DFT results

| crystal | symmetry | case | functional | remark | average volume per atom [Å3/atom] | experiment |
|---|---|---|---|---|---|---|
| PtCo2Pd | P4mm | - | r2SCAN | doubtful: it relaxed to a cell whose proportions differ from the given one's by over 8% | 13.2 | - |
| C6 Si3 Sn1 | Cm, no. 8 | at 10 GPa | PET-OMat-S (machine-learned potential) | - | 10.0 | - |
| S3 Se1 Zn4 | P-4m2, no. 115 | at 16 GPa | AM05 | - | 17.2 | - |
| magnesium lanthanum nickel silicide MgLaNi2Si2 | P-3m1, no. 164 | - | r2SCAN | - | 17.0 | - |
| intermetallic MgHfPd2 | Fm-3m, no. 225 | - | SevenNet-0 (machine-learned potential) | - | 17.4 | - |
| nickel lead oxide NiPbO3 | R-3, no. 148 | - | r2SCAN | - | 15.3 | - |
| As1 In4 P2 Sb1 | P3m1, no. 156 | -1% biaxial strain in the (0001) plane | PET-OMAD-S (machine-learned potential) | - | 27.9 | - |
| calcium cadmium zinc oxide CaCdZnO3 | P21/m, no. 11 | - | PET-OMAD-S (machine-learned potential) | - | 11.9 | - |
| indium aluminum gallium nitride InAl2Ga3N6 | P1, no. 1 | - | PET-OMAD-S (machine-learned potential) | - | 11.7 | - |
| intermetallic NiRhAl2 | R3m, no. 160 | - | r2SCAN | - | 13.5 | - |
| ScPdCu | Cmcm | - | r2SCAN+rVV10 | - | 16.1 | - |
| PbMg4SeTe4 | I4/mmm | at 4 GPa | AM05 | - | 25.1 | - |
| Mg5 S3 Se2 | Cm, no. 8 | - | r2SCAN | - | 24.1 | - |
| Rb2PdCl4 | P4/mmm | - | LAK | - | 32.2 | - |
| NiAs-type BaO | P63/mmc | +2% biaxial strain in the (10-10) plane | PET-OMAD-S+D3(BJ) (machine-learned potential) | - | 19.9 | - |
| PdAlO2 | R-3m | - | r2SCAN | - | 10.4 | - |
| Ga2S2Te | I41md | -1.5% uniaxial strain along [100] | WC | - | 25.2 | - |
| intermetallic TaAu | P4/nmm, no. 129 | - | LDA | - | 16.9 | - |
| RbPbSbBr4Cl2 | C2 | - | LDA | doubtful: it relaxed to a cell whose proportions differ from the given one's by over 8% | 34.9 | - |
| intermetallic HfPt2Au | I4/mmm, no. 139 | - | HSE06 | - | 16.6 | - |
| Pb2Sn2HgS5 | Cm | +1.5% biaxial strain in the (010) plane | r2SCAN | - | 26.4 | - |
| Hg5 S1 Se1 Te3 | R3m, no. 160 | -2% uniaxial strain along [0001] | PBEsol | - | 31.2 | - |
| indium bismuth selenide In2Bi2Se5 | P-3m1, no. 164 | - | LDA | - | 25.7 | - |
| intermetallic K2SrMgBi2 | P-4m2, no. 115 | - | r2SCAN | - | 39.5 | - |
| Co2 Mn1 Pd3 Ti3 Zr3 | Cmm2, no. 35 | - | BEEF-vdW | - | 16.0 | - |
| Cd4 Se1 Te4 Zn1 | I-4m2, no. 119 | - | Stillinger-Weber (force field) | - | 31.5 | - |
| titanium platinum silicide Ti2PtSi2 | Immm, no. 71 | - | LDA | - | 14.5 | - |
| intermetallic ScPd2InGa2 | P-3m1, no. 164 | - | PBEsol | - | 16.9 | - |
| scheelite YNbO4 | - | - | r2SCAN | - | 12.4 | YNbO4 (C2/c): volume 12.22 Å³/atom (diffraction) |
| As1 O1 Se1 | I4/mmm, no. 139 | - | PBEsol | - | 16.2 | - |
| As5 B4 Ga1 | Cm, no. 8 | - | PBEsol | - | 15.1 | - |
| calcium lanthanum iron carbide Ca3LaFe4C4 | I4mm, no. 107 | - | HISS | - | 16.4 | - |